Calculated properties

At the DFT-PBE level, Hg₅Se₄Te in #119 shows a V/N of 32.0 Å^3/atom.
According to DFT-PBEsol, LaYO₃ in #156 has a V/N of 14.6 Å^3/atom.
In the lab, BaCl2 (Fm-3m) shows a volume of 32.95 Å³/atom (diffraction). According to SevenNet-l3i5+D3(BJ) (machine-learned potential), BaCl2 in P-62m has a V/N of 29.3 Å^3/atom.
At the DFT (LDA) level, PtNi₂Cu in #187 shows a N(E) within ~0.2 eV of EF of 1.511 states/eV per atom, an average Fermi velocity of 2.373 10⁵ m/s, a spin polarization near the Fermi level of -68.92 % and a max. atomic spin moment ms of 0.601 μ_B.
At the SCAN level, rocksalt VN shows a N(E) within ~0.2 eV of EF of 0.821 states/eV per atom.
According to PET-OMat-S (machine-learned potential), La₂CoIn₈ in #123 has a lowest optical-branch frequency at the BZ center (negative for an imaginary mode) of 43.68 cm^-1.
At the DFT-PBEsol level, Li₄Au₂SiSn in #160 shows a ΔEf of -0.51 eV per atom.
At the HSE06@PBE level, a 2D slab of SnS₂ (uniaxially strained by -1.6% along a shortest lattice vector) shows a calculated direct gap Eg,dir of 2.633 eV.
At the DFT-PBE level, Zr₃AlC₂ MAX phase in #194 shows a N(E) within ~0.4 eV of EF of 0.306 states/eV per atom.
According to DFT (LDA), a 2D slab of WMoS₂Te₂ (+3% in-plane biaxial strain) has a calculated E_gap of 0.84 eV.
At the PBE+SOC level, Sn4GeSi3 in Pm (-3% uniaxial strain along [010]) shows a N(E) within ~0.2 eV of EF of 0.097 states/eV per atom.
According to DFT-PBE, Mn₄HgO₈ in #12 has a max. atomic spin moment ms of 2.715 μ_B.
According to r²SCAN+rVV10, 1T-PtTe₂ (+2% (101̄0) biaxial strain) (remark: doubtful) has an average Fermi velocity of 5.359 10⁵ m/s.
At the MACE-MPA-0+D3(BJ) (machine-learned potential) level, SnSiO₄ in #65 (external pressure of 2 GPa) shows a V/N of 10.0 Å^3/atom.
At the DFT-PBE level, GaIn₂BP₄ in #6 shows a density ρ of 4.294 g/cm3, a mean NN distance of 2.240 Å, an a of 6.472 Å, a unit-cell parameter b of 3.861 Å, a c of 6.718 Å and a ∠(a, c) of the conventional cell of 90.11 °.
According to DFT-PBE, La₃Ti₂N₃O₄ in #119 (uniaxial strain ∥ [110]: +2%) has a calculated E_gap of 0.98 eV.